DFT results

At the DFT (PBEsol) level, BaCaO4V [I4mm] ((100) biaxial strain, ε = -1.5%) shows a degree of spin polarisation around E_F of 83.34 %, a max. atomic spin moment m_s of 0.724 Bohr magnetons, an energy difference ΔE with respect to the unstrained lattice of 4.583 meV/atom and a mean in-plane normal stress in the tension-positive convention of -3.583 GPa. According to DFT (PBEsol), trirutile O6Ta2V (collinear AFM, moments changing sign from one (001) plane to the next) has a cell parameter a of 4.767 Å, a lattice parameter c of 8.952 Å, a density of 8.308 g/cc and an average nearest-neighbor distance ⟨d_NN⟩ of 1.998 Å. When O6Ta2V (P42/mnm) is measured, a = 4.667, c = 9.129 Å (diffraction).